Formula & Symmetry & System & Theory & Remark & Result & lab value \\
\hline
AlInSb$_2$ & No. 26 & (120) slab & r2SCAN+rVV10 & - & surface energy per unit area 0.57 J/m^2 & - \\
TiMgN$_2$ & No. 62 & - & r²SCAN & - & elastic shear modulus 86 GPa; Young modulus 221 GPa & - \\
Al$_2$ZnP$_2$S & No. 156 & - & r²SCAN & - & cell volume per atom 20.3 Å³ per atom & - \\
Bi$_3$Sr$_4$ & No. 220 & - & r2SCAN+rVV10 & - & ΔE$_f$ -1.10 eV/atom & - \\
HoB$_4$ & No. 127 & - & r²SCAN & 4f moments left out & net magnetic moment μ 0.00 μB per atom & - \\
RuZr$_3$Ba$_{24}$O$_{31}$S & No. 99 & - & r²SCAN & the magnetic order is undecided & net magnetic moment μ 0.03 μB per atom & - \\
TbFeSi & P4/nmm & - & PBEsol & 4f moments left out & net magnetic moment μ 0.00 μB per atom & saturation moment per atom 1.37 μB (PbFCl type) \\
VAcO$_4$ & No. 141 & - & HSE06 & - & calculated band gap 4.67 eV & - \\
W$_2$B$_3$ & No. 62 & - & r²SCAN & - & ΔE$_f$ -0.36 eV/atom & - \\
Sn$_3$GaNi$_4$TaHf$_3$ & No. 111 & - & r²SCAN & - & theoretical density 10.65 g/cm³; decomposition energy (negative if stable) 43 meV/atom; energy of cohesion 5.42 eV/atom & - \\
W2Tc3 & P42/mnm & - & r²SCAN & - & net magnetic moment μ 0.00 μB per atom & - \\
LiMg4CoF12 & P21/m & - & r²SCAN & - & elastic shear modulus 52 GPa; Young modulus 131 GPa & - \\
ZnAl & R-3m & - & r²SCAN & - & cell volume per atom 15.2 Å³ per atom & - \\
Sn$_4$Ba$_9$O$_{17}$ & No. 82 & (100) slab & r²SCAN & - & surface energy per unit area 0.92 J/m^2 & - \\
Fe7Au & P4/mmm & - & r²SCAN & - & bulk modulus 168 GPa & - \\
MoCa$_3$O$_6$ & No. 14 & (11$\bar{2}$) slab & r²SCAN & - & surface energy per unit area 1.06 J/m^2 & - \\
MgCd3Te4 & P-43m & - & r2SCAN+rVV10 & - & bulk modulus 42 GPa & - \\
WO$_3$ & No. 92 & - & r2SCAN+U & - & ΔE$_f$ -2.17 eV/atom & WO3 (P21/c): formation enthalpy -838.6 kJ/mol (298 K) \\
ZnCd$_2$MgS$_4$ & No. 82 & (110) slab & r2SCAN+rVV10 & - & surface energy per unit area 0.66 J/m^2 & - \\
WLi$_2$O$_4$ & No. 227 & - & PBE0 & - & cell volume per atom 10.8 Å³ per atom & WLi2O4 (C2/c): volume 10.36 Å³/atom (diffraction) \\
ScB$_3$C$_3$ & No. 189 & - & r²SCAN & - & cell volume per atom 10.3 Å³ per atom & - \\
Ti$_2$Al$_{18}$Ga$_4$NiMg$_2$Na$_2$O$_{41}$ & No. 12 & - & HSE06 & - & calculated smallest direct gap 3.97 eV & - \\
Cs3RbPtTe & Pmc21 & (001) surface & r2SCAN+rVV10 & - & surface energy per unit area 0.28 J/m^2 & - \\
TiO$_2$ & No. 14 & - & HSE06 & - & cell volume per atom 10.2 Å³ per atom & TiO2 (P42/mnm): volume 10.41 Å³/atom (diffraction) \\
Hf2Zr2TiSi4 & P41212 & - & r²SCAN & - & ΔE$_f$ -0.92 eV/atom & - \\
epsilon-Bi$_2$O$_3$ & No. 56 & (110) slab & r²SCAN & - & E$_{vac}$ − E$_{VBM}$ 5.29 eV & - \\
ReNa$_2$O$_4$ & No. 227 & - & r²SCAN & - & cell volume per atom 13.4 Å³ per atom & - \\
Cs$_2$Ge$_3$Te$_4$ & No. 147 & - & r2SCAN+rVV10 & - & ΔE$_f$ -0.44 eV/atom & - \\
BaY2S4 & Pnma & - & the study of doping limits (r2SCAN+rVV10, against HSE06's band edges) & - & p-type Fermi level limit above E$_v$ -0.24 eV; n-type doping limit below the conduction band minimum -1.04 eV & - \\
Nb$_4$TiHf$_2$C$_5$ & No. 156 & neutral carbon vacancy (VC), C-rich & r²SCAN & - & defect formation energy 1.60 eV & - \\
ThGaO & No. 63 & - & PBEsol & - & cell volume per atom 18.6 Å³ per atom & - \\
Nb$_8$Mn$_3$O$_{16}$ & No. 8 & - & r²SCAN & - & bulk modulus 142 GPa & - \\